Computed values

BN (space group P-6m2)
functional: HSE06+D3
mean atomic volume: 8.8 Å³ per atom
expt.: BN (F-43m): volume 5.91 Å³/atom (diffraction)

GaN: GaN with 2 C and 1 Si added, and 1 Ga and 1 N removed, in charge state +2, structure 7e5a46
functional: r2SCAN
total energy change from the initial state: -1.50 eV

(001)-oriented Ca3La8N9H2 surface (space group C2/m)
functional: r²SCAN+rVV10
specific surface energy: 0.85 J/m²

NV⁻ in 3C-SiC with side C+C+C at (−1.2, −1.2, 0)% strain
functional: VASP (PBE, k-mesh)
zero-phonon transition energy: 0.7860 eV
total HR factor (S): 0.546

BaNiO2 (space group Cmcm), element: O, temperature: 1200, vacancies: 2
functional: PET-MAD, by classical dynamics
remark: an upper limit
log₁₀ D*(O) (value or upper bound, 1200 K, 2% O vacancies, uMLIP MD): -8.11 cm²/s
log σ_ion (or upper bound) for O from uMLIP MD at T = 1200 K and 2% O-site vacancy concentration: -2.85 S/cm

YBi2O4Br (space group P4/mmm)
functional: r²SCAN+rVV10
ΔEf: -2.23 eV per atom

TlPb2Cl7 (space group C2/m)
functional: DD-r²SCANH with spin-orbit coupling
calculated band gap Eg: 3.42 eV

TlSi2P3 (space group P-4m2)
functional: r²SCAN+rVV10
ΔEf: -0.05 eV per atom

Li3CuO2 (space group Pn-3m)
functional: rev-vdW-DF2
net magnetization: 0.00 μ_B/atom

LaGeTe (space group I4/mmm)
functional: r²SCAN+rVV10
ΔEf: -1.10 eV per atom

gallium-doped germanium grown at 550 °C with a dopant concentration of 10^20.29 cm⁻³
functional: HSE (25% exact exchange in Si, 33% in Ge) defect energies with mass action
common logarithm of the number of holes per cubic centimeter: 20.29

NbO2Br (space group P2_1/m)
functional: r²SCAN+rVV10
mass density: 4.91 g/cm^3
decomposition energy (negative if stable): -11 meV atom⁻¹
E_coh: 5.86 eV per atom

(0001)-oriented CsV3SnSb4 surface (space group P6/mmm)
functional: r²SCAN+rVV10
E_vac − EF: 2.00 eV

InAsO4 (space group P2_1/c)
functional: r²SCAN+rVV10
mean atomic volume: 10.7 Å³ per atom

LuMoRu2 (space group Fm-3m)
functional: r²SCAN+rVV10
net magnetization: 0.00 μ_B/atom

Re5Al4Si6 (space group I4)
functional: r2SCAN
mean atomic volume: 13.3 Å³ per atom

CsCl-type LaZn
functional: PBE
mean atomic volume: 26.6 Å³ per atom
expt.: volume 26.37 Å³/atom (diffraction)

2H-BaNiO3 (space group P6_3/mmc), element: O, temperature: 1200, vacancies: 2
functional: PET-MAD corrected by r²SCAN+U, by classical dynamics
remark: an upper limit
base-10 logarithm of the oxygen tracer diffusivity D* (or its upper bound) at 1200 K and 2% vacancies on the O sublattice, by MD using a DFT-corrected machine-learning potential: -8.45 cm²/s
logarithm of the oxygen ion conductivity (or its upper limit) at 1200 K with 2% vacancies on the oxygen sublattice: -3.04 log₁₀ of S/cm

Na2MoO4 (space group Cmcm)
functional: r2SCAN
mass density: 3.29 g/cm^3
decomposition energy (negative if stable): 36 meV atom⁻¹
E_coh: 4.94 eV per atom
expt.: Na2MoO4 (cubic, H1_1 type, Fd-3m): density 3.6 g/cm³

inverse perovskite La3InN
functional: r²SCAN+rVV10
ΔEf: -1.06 eV per atom

Ca2CuZn2P3 (space group P6_3/mmc)
functional: HSE06
calculated band gap Eg: 0.88 eV

LiMo4B4 (space group P-4m2)
functional: r²SCAN+rVV10
mean atomic volume: 10.8 Å³ per atom

2H-TaS2 (space group P63/mmc)
functional: r²SCAN+rVV10
largest site-resolved magnetic moment: 0.32 μ_B
Js: 0.00 T
energy gain of the FM state over the most stable alternative spin configuration: -30 meV per magnetic atom

TiAsSeS (space group P-3m1)
functional: r2SCAN
mass density: 4.23 g/cm^3
decomposition energy (negative if stable): -1 meV atom⁻¹
E_coh: 4.31 eV per atom
electronic density of states at the Fermi level N(EF): 0.13 per eV per atom